Calculations on MgZnSe2 in P63mc (+1.2% biaxial strain in the (0001) plane) with PET-OMat-S+D3(BJ) (machine-learned potential) yield a wavenumber of the lowest-lying optical phonon at the Brillouin zone centre (negative if imaginary) of 33.11 cm⁻¹.
Calculations on InN$_4$Sc$_3$ in No. 12 (+2.25% (001) biaxial strain) with DFT (r2SCAN) yield a calculated minimum vertical band gap of 1.734 eV.
Calculations on Cs3Sb2I9 in P-3m1 with PBE+D4 yield a calculated minimum vertical band gap of 1.412 eV.
With DFT (PBEsol), we obtain for GaInN$_3$Sc in No. 156 (-0.8% (10$\bar{1}$0) biaxial strain) (remark: doubtful) an electron effective mass m* of 0.38 m0.
With DFT (PBE), we obtain for MgCdZn2O4 in Cm (-1% biaxial strain in the (001) plane) an electron effective mass m* of 0.17 m0.
With DFT (PBEsol), we obtain for CoSiTi in No. 189 (+2% strain along the [1$\bar{1}$00] axis, no transverse cell relaxation) an average distance from each atom to its closest neighbor of 2.401 Å, a shortest bond length from Si to its first coordination sphere of 2.315 Å and a longest Si bond length in the first coordination shell of 2.610 Å.
Calculations on tetragonal MgScSe<sub>2</sub>I in I-4m2 (+2.25% shear strain between [001] and [100]) with GW (G₀W₀@PBE) yield a calculated minimum vertical band gap of 3.224 eV.
With SevenNet-l3i5 (machine-learned potential), we obtain for As$_2$CrMn in No. 58 a mean atomic volume of 16 Å^3/atom.
Calculations on NbS$_2$ in No. 164 with PBE+D3(BJ) yield a mean atomic volume of 18 Å^3/atom.
Calculations on calcite-type BInO$_3$ in No. 167 with AM05 yield a mean atomic volume of 11 Å^3/atom. In experiments on BInO3 (R-3c), the volume is 10.36 Å³/atom (296 K, diffraction).
Calculations on NaSbTe2 in R-3m with CHGNet 0.3.0 (machine-learned potential) yield a wavenumber of the lowest-lying optical phonon at the Brillouin zone centre (negative if imaginary) of 37.09 cm⁻¹.
With PBE+D3(BJ), we obtain for S$_3$SeW$_2$ in No. 11 a calculated bandgap energy of 0.8 eV.